Bi2TeSe2 in R3m by r2SCAN+rVV10 => lattice thermal conductivity in its best direction at 300 K by the Boltzmann equation in r2SCAN 2.17 W/(m K)
RbCu3O2 in P-3m1 by r2SCAN => calculated least direct gap 1.69 eV
Fe6IrSi in P4/mmm by r2SCAN => ratio of the second-greatest to the greatest of the three principal plasma energies 0.95, share of sunlight that a flat surface absorbs 37 %, transmittance of daylight through a film 10 nm thick 21 %, plasmonic quality −ε1/ε2 at 633 nm 0.27, reflectance at 633 nm 62 %, contrast of the reflectance between polarisations at 633 nm 0 points
Sb4SiSnZn2 in I-4, temperature: 300, mass of: Zn, mass: 121.8 by Boltzmann equation in r2SCAN, with Zn's mass set to 121.8 => share of the lattice thermal conductivity that is tunnelling between modes at 300 K by the Boltzmann equation in r2SCAN, with one element's mass changed 0.72 %, share of the heat-carrying phonons' scattering that is by four-phonon collisions at 300 K by the Boltzmann equation in r2SCAN, with one element's mass changed 9.9 %, free path beyond which half of the heat is carried at 300 K by the Boltzmann equation in r2SCAN, with one element's mass changed 209.2 nm, lattice thermal conductivity along a at 300 K by the Boltzmann equation in r2SCAN, with one element's mass changed 8.68 W/(m K), lattice thermal conductivity along b at 300 K by the Boltzmann equation in r2SCAN, with one element's mass changed 8.68 W/(m K), lattice thermal conductivity along c at 300 K by the Boltzmann equation in r2SCAN, with one element's mass changed 7.67 W/(m K)
Cu3Pt in Pm-3m, (221) surface plane by r2SCAN => surface energy 1.82 J/m²
columbite Nb2NiO6, (010) surface plane by r2SCAN+U => surface energy 1.09 J/m²
CaO4Sc2 in Fd-3m by r2SCAN => formation energy -3.67 eV per atom
m-Nb12O29 by r2SCAN => density 4.55 g/cm³, energy above competing phases -7 meV/atom, cohesive energy 6.77 eV/atom, states at Fermi level 0.16 per eV per atom
B3 MgS by r2SCAN+rVV10 => formation energy -1.64 eV per atom [lab value: MgS (Fm-3m): formation enthalpy = -345 kJ/mol, or -1.79 eV/atom (298 K, thermochemical tables)]
In3RbS5 in P2/m by HSE06 => net magnetic moment 0.00 μB per atom
MgN5Ti4 in Immm by r2SCAN => bulk modulus 269 GPa
F6HgMg2 in P-31m by r2SCAN => electronic permittivity 2.33, lowest optical vibration at Γ 83 cm⁻¹, highest vibration at Γ, with the longitudinal shift 565 cm⁻¹
AgBiPd3 in P21/m, (10-1) surface plane by PBEsol => work function 4.45 eV
Ag2BiO3 in Pnn2, (101) surface plane by r2SCAN => surface energy 0.62 J/m²
Li2S4SiZn in I-4, (112) surface plane by r2SCAN+rVV10 => surface energy 0.70 J/m²
CrGeO4 in Cmmm by r2SCAN => formation energy -1.97 eV per atom
AsInTe3 in R3m by rev-vdW-DF2 => formation energy -0.12 eV per atom
CrCuS4Sn in Imma, transition: Néel by r2SCAN fit to orders => mean-field Néel temperature by the fit to orders 133 K, Curie-Weiss temperature by the fit to orders -10 K, magnon bandwidth by the fit to orders 38 meV, magnon speed by the fit to orders 9.5 km/s
Lu6O12W in R-3, temperature: 900, bands: hse06, carriers: electrons, doping: 19 by strained cells' levels (r2SCAN, without spin-orbit coupling) => electrons' deformation potential 1.1 eV
orthorhombic BiO4V by r2SCAN+rVV10 => volume 13.1 Å³ per atom [lab value: volume = 13.44 Å³/atom (diffraction)]
cristobalite-type BAsO4 in I-4 by at 0 K, r2SCAN+rVV10 => largest clamped Pockels coefficient r 2.22 pm/V, largest clamped n³r 10.9 pm/V, clamped n³r over the permittivity along the field in the best direction 1.98 pm/V
BaO6SnSrZr in F-43m by HSE06 => calculated least direct gap 6.11 eV, calculated band gap with spin-orbit coupling 6.11 eV
O8Si3Sn in P3221 by HSE06 => calculated band gap 5.56 eV
AlC2Zr3 MAX phase by r2SCAN+rVV10 => shear modulus 115 GPa, Young's modulus 275 GPa